We ran LDA+SOC on VRuSb (space group F-43m, no. 216) (keeping the NbRuSb lattice) and found that its polycrystalline shear modulus in the Voigt-Reuss-Hill approximation is 40.78 GPa, its modulus of elasticity (Hill average) is 110.7 GPa, its stiffness matrix element C11 is 196.2 GPa, its stiffness matrix element C12 is 95.92 GPa, its stiffness matrix element C44 is 35.50 GPa and its ν_H is 0.357.
As measured, AlN (P63mc) has a band gap of 6.28 eV (hexagonal, 0 K). When wurtzite aluminium nitride (space group P63mc, no. 186) is calculated with r²SCAN, the calculated E_g^dir is 4.921 eV.
When NaCrSe2 (space group R-3m, no. 166) is calculated with GGA-PBEsol (remark: without LO-TO splitting), the highest optical phonon frequency at Γ is 263 cm-1.
We ran r²SCAN on Sr2PbZrO6 (space group Fm-3m, no. 225) (at 5 GPa) and found that its lowest q = 0 optical phonon frequency ν_opt (minus sign if imaginary) is -198.6 cm-1.
When CdZnSn2O6 (space group R3) is calculated with GGA-PBEsol, the hole effective mass m_h* harmonically averaged over directions is 2.513 m0, the polycrystalline shear modulus in the Voigt-Reuss-Hill approximation is 44.95 GPa, the modulus of elasticity (Hill average) is 122.5 GPa, the stiffness matrix element C11 is 275.9 GPa and the stiffness matrix element C12 is 143.5 GPa.
When CaPbTi2O6 (space group I-42m, no. 121) is calculated with GGA-PBE, the volume is 12.0 Å3/atom.
When Li2InPTe (space group P4/mmm, no. 123) is calculated with GGA-PBEsol, the B_0 is 42 GPa.
When WPt3 (space group I4/mmm, no. 139) (-2.25% (001) biaxial strain) is calculated with EAM (force field) (remark: without LO-TO splitting), the highest optical phonon frequency at Γ is 154 cm-1.
When WMo2N3 (space group C2/m, no. 12) (C2/m chemical order, 33% hetero-pairs) is calculated with GGA-PBE, the average DOS within approximately ±0.4 eV of the Fermi level is 0.470 states/eV per atom and the total energy with respect to the C2/m configuration with 50% unlike-atom pairs is 0.835 meV/atom.
We ran rev-vdW-DF2 on PbGeBr2I2 (space group R-3m, no. 166) and found that its hole effective mass m_h* harmonically averaged over directions is 1.276 m0.
When Sn4S3Se4Te (space group P3m1, no. 156) is calculated with r2SCAN+D3(BJ), the average DOS within approximately ±0.4 eV of the Fermi level is 0.112 states/eV per atom.
We ran r²SCAN on Zr7P4O8 (space group P-1, no. 2) (+1% uniaxial deformation along [010]) and found that its strain-induced change in total energy is 0.488 meV/atom and its uniaxial stress (tension positive) is 1.042 GPa.
When Ti2CSn MAX phase is calculated with r²SCAN, the volume is 14.9 Å3/atom.
When Cu3Au-type PtNi3 (keeping the MnNi3 lattice) is calculated with PET-OMat-S (machine-learned potential), the B_0 is 285 GPa.
When Ba4HfSnPb2O12 (space group Cmmm) (on the lattice of Ba4HfSnTi2O12) is calculated with GGA-PBEsol, the mean nearest-neighbour distance is 2.184 Å and the average Pb-site bond length (6 nearest neighbors) is 2.055 Å.
When RbLiTa2O6 (space group Fm-3m, no. 225) (at 7.5 GPa) is calculated with HSE06@PBE, the calculated E_g^dir is 4.064 eV.
When a two-dimensional (2D) nanosheet of TeMoO6 is calculated with LDA (remark: doubtful), the ionization potential (IP) is 9.86 eV.
We ran GGA-PBE on NaMoO2 (space group R-3m) (-1.2% biaxial strain in the (0001) plane) and found that its volume is 10.4 Å3/atom.
When Ga4Al4N7P (space group Cm, no. 8) is calculated with GGA-PBEsol, the length of lattice vector a is 21.75 Å, the lattice constant b is 3.227 Å, the c is 5.602 Å, the density is 4.503 g/cc, the mean nearest-neighbour distance is 1.927 Å and the cell angle beta (conventional cell) is 104.7 deg.
We ran rVV10 on GeBiSb3Te7 (space group P3m1) and found that its calculated E_gap is 0.21 eV.
When SrCdOsO4 (space group I4mm, no. 107) is calculated with GGA-PBEsol, the average DOS within approximately ±0.2 eV of the Fermi level is 0.378 states/eV per atom.
We ran GGA-PBEsol on Cd2HgS2Se (space group Imm2, no. 44) and found that its volume is 26.1 Å3/atom.
As measured, CuSe (P63/mmc) has a formation enthalpy of -39.6 kJ/mol (at 298 K, by calorimetry). We ran PBE+D3(BJ) on CuSe (space group P63mc) and found that its ΔE_f is -0.04 eV/atom.
When GaAlN2 (space group P3m1, no. 156) (+3% (0001) biaxial strain) is calculated with GGA-PBEsol, the static k value is 10.3.